{"formula": "trimagnesium dibismuthide", "sg": "C2/m", "xc": "GGA-PBEsol", "θD^el [K]": 179.4, "observed": "Mg3Bi2 (P-3m1): Debye temperature 175 K (single crystal, calorimetric, T^3 term of low-temperature heat capacity)"}
{"formula": "PbCdSe2", "sg": "R-3m", "xc": "PET-OMat-S (machine-learned potential)", "volume [Å³ per atom]": 26.8}
{"formula": "zirconium monosulfide", "sg": "P4/nmm", "xc": "GGA-PBEsol", "volume [Å³ per atom]": 17.3, "observed": "volume 19.88 Å³/atom (diffraction)"}
{"formula": "hcp scandium", "case": "uniaxial strain ∥ [0001]: -3%", "xc": "r²SCAN", "resistivity–mean free path product in the basal plane [10⁻¹⁶ Ω m²]": 14.29, "out-of-plane (c-axis) ρλ product [10⁻¹⁶ Ω m²]": 5.170, "strain energy [meV per atom]": 6.410, "uniaxial stress (tension positive) [GPa]": -2.788}
{"formula": "lithium iodide", "sg": "Fm-3m", "case": "uniaxial strain ∥ [001]: -2%", "xc": "PBE+SOC", "calculated band-gap energy [eV]": 3.89, "observed": "unstrained LiI (NaCl structure, Fm-3m): band gap 6.1 eV"}
{"formula": "B2PSb", "sg": "R3m", "case": "+3% strain along [0001], no Poisson relaxation", "xc": "MACE-MPA-0 (machine-learned potential)", "strain energy [meV per atom]": 9.684, "uniaxial stress (tension positive) [GPa]": 6.630}
{"formula": "K3BrO", "sg": "Pm-3m", "xc": "r²SCAN", "density [g/cm^3]": 2.523, "average nearest-neighbor distance [Å]": 2.814, "lattice constant a [Å]": 5.197, "mean distance d_avg of the 12 nearest atoms from the Br site [Å]": 3.675}
{"formula": "Ru3Cu", "sg": "P-6m2", "xc": "GGA-PBEsol", "orientation-averaged ρλ product [10⁻¹⁶ Ω m²]": 6.376, "resistivity–mean free path product in the basal plane [10⁻¹⁶ Ω m²]": 5.468, "out-of-plane (c-axis) ρλ product [10⁻¹⁶ Ω m²]": 9.544, "Poisson's ratio from the Hill-averaged bulk and shear moduli": 0.289, "longitudinal wave velocity of the polycrystalline aggregate [km s⁻¹]": 6.273, "aggregate shear-wave velocity VS [km s⁻¹]": 3.416}